DFT results

## ScTiPd2(110) (#123), 8.9-Å-thick slab
LDA results
electron work function: 3.96 eV

## RbKCaH4 (#107)
HSE12s results
calculated bandgap: 4.50 eV

## Ba2CaSnSe4 (#10), Ag_Sn center, 1 of 4 replaced
r2SCAN results
remark: doubtful
cell spin magnetic moment: 1 μB

## ordered InAs0.4Sb0.6 (#12), neutral O_i center, 30-atom simulation cell, with respect to the elemental phases
LDA results
remark: doubtful: it includes the strain energy of another functional's geometry
E_f: -1.93 eV

## YNiSiN, slab model of the (100) surface, thickness: approx. 7 Å, indexing: ordered cell, substitution: Co for outermost Ni
HSE06 results
D(E) averaged from about 0.2 eV below to about 0.2 eV above EF: 0.221 states/eV per atom

## Sc2Ga2Al (#127), neutral Vac_Al center, 30-atom simulation cell, with respect to the elemental phases
PET-OMAD-S (machine-learned potential) results
E_f: 1.92 eV

## Pt4Pd3Al (#12), Ga_Al center, 1 of 4 replaced
MACE-MPA-0 (machine-learned potential) results
substitution energy: 0.94 eV

## IrRh2Ni2Al5 (#160), Si_Al center (next to 1 Ir, 1 Ni and 6 Rh), x_Si = 20%
PBEsol results
D(E) averaged from about 0.4 eV below to about 0.4 eV above EF: 0.356 states/eV per atom

## Sr2GdO4 (Pbam), (010) surface, 10.0 Å film
MACE-MPA-0 (machine-learned potential) results
surface formation energy: 0.79 J m⁻²

## FeRuCo6Ni6 (#38)
SevenNet-0 (machine-learned potential) results
transverse wave speed cT in a polycrystalline solid: 2.462 km/s
Debye temperature derived from elastic moduli: 370.6 K

## Ta2TiSi2C5 (P3m1), N substituting for C (next to 4 Si), 1 in 15
PBEsol results
D(E) averaged from about 0.4 eV below to about 0.4 eV above EF: 0.396 states/eV per atom

## CoPt3 (Pm-3m), Ta substituting for Co, 1 in 8
r2SCAN+rVV10 results
remark: doubtful
cell spin magnetic moment: 21.3 μB

## Ag2ZnBr4 (#111)
r2SCAN results
volume: 30.6 Å³/atom

## IrInO4 (#109), neutral Ir_In center, calculated in a cell of 24 atoms
SCAN results
D(E) averaged from about 0.4 eV below to about 0.4 eV above EF: 0.491 states/eV per atom

## GeSe2 (I-42d)
HSE06 results
unit cell dimension a: 6.007 Å
lattice constant c: 9.535 Å
experimental value: a = 5.731, c = 9.691 Å (powder X-ray diffraction)

## Mg3La4Y(110) (#123), 10.9-Å-thick slab
HSEsol results
remark: doubtful: it includes the strain energy of another functional's geometry
surface formation energy: 0.87 J m⁻²

## BaCaCu2Si2 (P-3m1), Sb substituting for Si, 1 in 8
PBEsol results
remark: doubtful
D(E) averaged from about 0.4 eV below to about 0.4 eV above EF: 0.576 states/eV per atom

## Au2Ag3Zn6 (C2/m)
HSE06 results
remark: doubtful: it includes the strain energy of another functional's geometry
formation energy from the elements: -0.04 eV per atom

## Cd4SiSe6 (#9), Al_Si center, 1 of 4 replaced
r2SCAN results
unit cell dimension a: 12.94 Å
lattice parameter b: 7.419 Å
lattice constant c: 13.03 Å
mean dopant-site bond length (CN = 4): 2.363 Å
atomic volume change ΔΩ/Ω0: 0.156 %

## Nb2WCrC2 (P4mm), (110) surface, 6.7 Å film
BLYP results
electron work function: 3.77 eV

## Au7Ag5 (#12), In_Ag center (next to 5 Ag and 7 Au), 1 of 15 replaced
r2SCAN+rVV10+SOC results
remark: doubtful: it includes the strain energy of another functional's geometry
substitution energy: -0.38 eV

## Sr2PtNi3Sb4 (#115), neutral Pt_Sb center (site 2 of 3), 30-atom simulation cell, with respect to the elemental phases
HSE06 results
remark: doubtful: it includes the strain energy of another functional's geometry
E_f: 0.39 eV

## HfZrSSe3 (Cm), sheet, 1 layer
rVV10 results
ionization energy: 5.85 eV

## MgMnSe2O8 (#119), neutral Mg_Se center (site 2 of 2), 36-atom simulation cell, with respect to the elemental phases
r2SCAN+rVV10 results
remark: doubtful: it includes the strain energy of another functional's geometry
E_f: -1.39 eV